Simulation summary

compound; symmetry; case; functional; volume per atom [Å³/atom]; measured
Nd2Ni7P4; Pmn21; -; GGA-PBE; 13.9; volume = 13.91 Å³/atom (diffraction)
Ge2NbO8Zr; P-4m2; at 1.5 GPa; SevenNet-l3i5 (machine-learned potential); 11.0; -
CoNi4Pt3Si8; Cm; -0.5% uniaxial strain along [001]; SevenNet-0 (machine-learned potential); 13.4; -
C4MoTaZr2; C2/m; -; PET-OMat-S (machine-learned potential); 11.8; -
rutile IrO2; -; -; revPBE; 11.0; volume = 10.68 Å³/atom (diffraction)
2H-CuInO2; P63/mmc; -; PBE+D3; 14.2; CuInO2 (R-3m): volume = 13.60 Å³/atom (diffraction)
MoN2Ru; P-3m1; -; PET-OMat-S (machine-learned potential); 9.9; -
N2NbTa; Cm; -; GGA-PBE; 10.9; -